Simulation summary

| Formula | Symmetry | Theory | Remark | Formation energy [eV per atom] | experimental value |
|---|---|---|---|---|---|
| CuAu-ordered CuInS₂ | P-4m2, tetragonal | DFT (PBEsol) | - | -0.51 | CuInS2 (I-42d): formation enthalpy = -221.7 kJ/mol |
| InBPAs | Pmm2, orthorhombic | PET-OMat-S (machine-learned potential) | - | 0.13 | - |
| NbVC | P4/nmm, tetragonal | hybrid DFT (HSE06) | doubtful: it includes the strain energy of another functional's geometry | -0.62 | - |
| Na₂LiCe₃S₆ | C2/m, monoclinic | DFT (r2SCAN) | - | -2.09 | - |